vdW-DF predicts that rhombohedral Al4C3 [R-3m] (+3% biaxial strain in the (0001) plane) has a mean atomic volume of 12.6 Å3/atom. When unstrained Al4C3 (R-3m) is measured, the volume is 11.42 Å³/atom (diffraction). PET-OMat-S (machine-learned potential) predicts that KLi2BN2 [I4/mmm] has a mean atomic volume of 12.0 Å3/atom. PBE gives Ag [Fm-3m] a mean atomic volume of 17.8 Å3/atom. As measured, Ag (Fm-3m) has a volume of 17.06 Å³/atom (diffraction). SevenNet-0 (machine-learned potential) predicts that Al4SnO8 [C2/m] (-1.5% biaxial strain in the (001) plane) has a mean atomic volume of 10.7 Å3/atom.